GeSi2O6 in C2, +1% biaxial strain in the (001) plane, other dimensions held by GGA-PBE => computed smallest direct gap 4.717 eV
MgCd2Te3 in Imm2 by GGA-PBE => computed smallest direct gap 1.302 eV
gamma-cuprous bromide in F-43m, #216, (001)-plane biaxial strain: +3% by GFN1-xTB (tight binding) => computed smallest direct gap 2.135 eV; vs lab value: unstrained CuBr (cubic, F-43m): band gap = 2.94 eV (300 K, direct)
ordered Ga0.5Al0.5N in P3m1, #156, under uniaxial strain of -1% in the [0001] direction by GGA-PBEsol => computed smallest direct gap 2.817 eV
t-selenium, (0001)-plane biaxial strain: +2% by HSE06@PBE => computed smallest direct gap 1.330 eV; vs lab value: unstrained Se (P3221): smallest direct gap = 1.95 eV (at an unstated temperature)
CdInAlO4 in Imma by HSE06@PBE => computed smallest direct gap 2.828 eV
YScSi2O7 in C2, +3.6% biaxial strain in the (001) plane, other dimensions held by r²SCAN => computed smallest direct gap 4.970 eV
BiTaO4 in I41/amd by GGA-PBEsol => computed smallest direct gap 3.307 eV; vs lab value: BiTaO4 (P-1): band gap = 3.06 eV (powder, UV-vis diffuse reflectance)
B6N5P in R32 by LDA => computed smallest direct gap 1.795 eV
H2HgSnO4 in Pmc21, +2% biaxial strain in the (001) plane by HSE06@PBE => computed smallest direct gap 1.680 eV
wurtzite AlN in P63mc, +2% uniaxial strain along [0001] by PBE0 => computed smallest direct gap 6.248 eV; vs lab value: unstrained AlN (P63mc): band gap = 6.1 eV (direct)
yttrium(III) sulfide, freestanding sheet, constrained to the Y2Se3 lattice by HSE06@PBE => computed smallest direct gap 3.880 eV
In3ScO6 in R3, -1.5% biaxial strain in the (0001) plane by GGA-PBE => computed smallest direct gap 2.013 eV
ordered Hf0.25Zr0.5Ti0.25O2 in Amm2, #38 by vdW-DF => computed smallest direct gap 2.824 eV
GaAl3N4 in P-43m by GW (G0W0@PBEsol) => computed smallest direct gap 4.774 eV; vs lab value: GaAl3N4 (alloy, P63mc): band gap = 5.2 eV (film, doped, 295 K, photoluminescence)
Ga2 In1 P3 in P3m1, #156, (11-20)-plane biaxial strain: -3.6% by GGA-PBE => computed smallest direct gap 0.821 eV
molybdenum sulfide selenide in P-3m1, #164 by HSE06@PBE => computed smallest direct gap 1.303 eV
rock salt cesium chloride in Fm-3m, #225 by r²SCAN => computed smallest direct gap 5.496 eV; vs lab value: CsCl (Pm-3m): band gap = 8.3 eV
scandium aluminate in R3c, #161 by GLLB-SC => computed smallest direct gap 8.088 eV
ordered Si0.75Ge0.25O2 in C2, #5, [010], [001] shear strain component = +1.12% by PBE0@PBE => computed smallest direct gap 7.513 eV
BaCaTi2O6 in P4/mmm by LAK => computed smallest direct gap 2.635 eV
AgH4InO4 in P2/m by HSE06@PBE => computed smallest direct gap 2.111 eV
ordered Sn0.375Si0.625 in P-43m, #215, under uniaxial strain of -2.4% in the [111] direction by WC => computed smallest direct gap 0.305 eV
Ag1 Rb1 S1 in P4/nmm, #129, constrained to the RbNaS lattice by RPBE => computed smallest direct gap 0.839 eV